We ran vdW-DF3-opt2 on rock salt CeS and found that its bulk modulus is 94 GPa. Measurements on it find a bulk modulus of 82 GPa (powder, isothermal, static compression). When InVO4-III is calculated with optB86b-vdW, the isotropic shear modulus is 41.5 GPa, the isotropic Young's modulus is 106 GPa, the isotropic Poisson's ratio is 0.279, the elastic constant C11 is 200 GPa, the elastic constant C12 is 63.0 GPa and the elastic constant C13 is 71.9 GPa. When rhombohedral TiF3 is calculated with r2SCAN+U, the formation energy is -3.68 eV per atom. When TiF3 (R-3c) is measured, the formation enthalpy is -1436.2 kJ/mol (298 K). When 9R-BaRuO3 is calculated with vdW-DF-cx, the net magnetic moment is 0.00 μB per atom. Measurements on BaRuO3 (3C cubic perovskite, Pm-3m) find a saturation moment per atom of 0.16 μB. When zinc blende CdTe in F-43m is calculated with r2SCANh, the formation energy is -0.62 eV per atom. Experimentally, it has a formation enthalpy of -93 kJ/mol. When diamond-cubic Ge in Fd-3m is calculated with AM05, the lattice constant a is 5.680 Å. In experiments on Ge (Fd-3m), a = 5.657 Å (diamond cubic (cF8-C), secondary phase in Er-Li-Ge alloy, powder X-ray diffraction). When D019 YAl3 in P63/mmc is calculated with r2SCAN+D4, the formation energy is -0.47 eV per atom. Measurements on it find a formation enthalpy of -185.6 kJ/mol (Calvet calorimetry). When kamiokite (Fe2Mo3O8) is calculated with HSE06+D3 (remark: D3 may have made this false), the calculated band gap is 2.01 eV. Experiment gives it an optical gap of 1.0 eV (taken as a direct gap, at room temperature, from a Tauc plot of absorption, on a single crystal). When Fe2VSn in Fm-3m is calculated with r2SCANh, the volume is 14.0 Å³ per atom. Measurements on it find a volume of 13.23 Å³/atom (diffraction). When rock salt CaSe in Fm-3m is calculated with revPBE+D3, the volume is 25.0 Å³ per atom. We ran r2SCAN0 on β-BeI2 and found that its calculated band gap is 6.12 eV. We ran BLYP on layered LiVO2 and found that its spin moment of V is 1.29 μB. We ran MS2 on m-HfO2 and found that its volume is 11.4 Å³ per atom. Measurements on it find a volume of 11.53 Å³/atom (diffraction). When hexagonal CrH in P63/mmc is calculated with revTPSS, the bulk modulus is 266 GPa. In the lab, CrH (P63/mmc) shows a bulk modulus of 248 GPa (298 K, DAC XRD compression). We ran r2SCAN+rVV10 on BaNiF4 in Cmc21 and found that its formation energy is -3.28 eV per atom. When AuCu3-type UAl3 is calculated with PBE, the lattice constant a is 4.273 Å. Experimentally, UAl3 (Pm-3m) has a = 4.262 Å (L1_2). We ran PBE0 on CuN3 in I41/a (on the r2SCAN structure) and found that its calculated least direct gap is 3.04 eV. Experimentally, it has a band gap of 4.17 eV. We ran MACE-MPA-0 (a learned potential that was trained on PBE), at its own relaxed structure and not DFT's on B2 ZrRu in Pm-3m and found that its formation energy is -0.64 eV per atom. Experiment gives it a formation enthalpy of -137 kJ/mol (calorimetry). When α-GaF3 is calculated with OFR2, the lattice constant a is 4.898 Å and the lattice constant c is 13.138 Å. Experiment gives GaF3 (R-3c) a = 5.012, c = 12.99 Å (293 K, diffraction). When T′-Nd2CuO4 in I4/mmm is calculated with HSEsol, the static dielectric constant is 15.5. When it is measured, the static permittivity is 19.3 (single crystal, in the basal plane, 300 K, infrared reflectance). When tetragonal spinel Mn3O4 is calculated with PET-OMATPES (a learned potential that was trained on r2SCAN), at its own relaxed structure and not DFT's, the volume is 11.2 Å³ per atom. Experimentally, it has a volume of 11.21 Å³/atom (diffraction). We ran r2SCAN+rVV10 on fluorite-type SrCl2 in Fm-3m and found that its volume is 28.0 Å³ per atom. Experiment gives it a volume of 28.30 Å³/atom (diffraction). We ran HSE06, corrected for spin-orbit coupling on CrB-type ZrPt and found that its formation energy is -1.25 eV per atom. Measurements on it find a formation enthalpy of -190 kJ/mol. We ran B3LYP on zircon-type GdVO4 and found that its calculated least direct gap is 4.82 eV. When 3R-InSe is calculated with HSE06, the volume is 32.4 Å³ per atom. When honeycomb Li2IrO3 is calculated with optB88-vdW, the formation energy is -1.61 eV per atom. We ran optB88-vdW on spinel CdCr2Se4 and found that its longitudinal speed of sound is 4.27 km/s, its transverse speed of sound is 2.09 km/s and its Debye temperature is 245 K. When it is measured, the Debye temperature is 360 K (spinel, 90 K). When SrIn2As2 in P63/mmc is calculated with LAK, the isotropic shear modulus is 33.9 GPa, the isotropic Young's modulus is 82.1 GPa, the isotropic Poisson's ratio is 0.212, the elastic constant C11 is 95.1 GPa, the elastic constant C12 is 23.9 GPa and the elastic constant C13 is 25.8 GPa. We ran PBE+U on BaMn2Sb2 in I4/mmm and found that its spin moment of Mn is 4.49 μB. As measured, BaMn2Sb2 (I4/mmm) has an ordered moment of 3.83 μB (tetragonal ThCr2Si2-type, single crystal, for Mn, 6 K, single-crystal neutron diffraction). We ran PET-OMATPES (a learned potential that was trained on r2SCAN), at its own relaxed structure and not DFT's on α-BeBr2 and found that its formation energy is -1.18 eV per atom. As measured, it has a formation enthalpy of -353.5 kJ/mol (298.15 K). When Ba4Ga4SnSe12 in P-421c (structure relaxed with r2SCAN+rVV10) is calculated with LC-ωPBE, the calculated band gap is 7.10 eV. In experiments on it, the band gap is 2.16 eV (tetragonal). We ran AM05 on CaCu5-type LaNi5 in P6/mmm and found that its lattice constant a is 4.909 Å and its lattice constant c is 3.920 Å. Experiment gives it a = 5.013, c = 3.986 Å (CaCu5 type, 298 K, X-ray diffraction).